compound & symmetry & case & lab value & theory & result \\
\hline
Cd2CuTlSb2Se4S2 & I-4, no. 82 & temperature: 300 & - & HSE06 & c-axis κl at room temperature obtained by solving the BTE at the HSE06 level 0.28 W m-1 K-1 \\
Cd2AsI & Pbam, no. 55 & - & - & HSE06+D3 & average volume per atom 30.4 Å3/atom \\
Co4SiO8 & F-43m, no. 216 & - & - & r2SCAN+U & average volume per atom 9.3 Å3/atom \\
In3ZnAsSe4 & P1, no. 1 & - & - & r2SCAN+rVV10 & low-frequency dielectric constant 10.9 \\
RuY2B6 & Pbam, no. 55 & (311) slab & - & r2SCAN & specific surface energy 2.35 J m⁻² \\
VBO4 & P2/c, no. 13 & - & - & harmonic phonons in HSE06 (as a correction to r2SCAN's) & average vibrational frequency calculated with the HSE06 hybrid functional 541 cm^-1; harmonic ZPVE at the HSE06 level 100.7 meV atom⁻¹; phonon ω_min over cell-doubling q (HSE06, < 0 if imaginary) 43 cm^-1; highest phonon wavenumber from the HSE06 hybrid functional 1194 cm^-1; ⟨F⟩_V (HSE06) 879 N/m; average vibrational frequency of V (HSE06) 447 cm^-1 \\
Zr11Sn2Te3 & F222 & (111) surface & - & r2SCAN+rVV10 & specific surface energy 1.41 J m⁻² \\
diaspore (aluminum oxyhydroxide) & Pnma, no. 62 & temperature: 300 & AlO(OH) (Pmn21): thermal conductivity 10.9 W/(m K) (polycrystal, 295 K, time-domain thermoreflectance) & Boltzmann equation in r2SCAN & κl,avg (300 K, phonon BTE, r2SCAN) 28.97 W m-1 K-1; κ_lat along the lowest-conductivity axis (T = 300 K, r²SCAN) 21.3 W m-1 K-1; κL,max/κL,min at room temperature (r2SCAN, BTE) 2.07; mean phonon Γ/ω at room temperature (r2SCAN BTE) 0.70 %; r2SCAN BTE coherent share of κ_lat at room temperature 1.00 % \\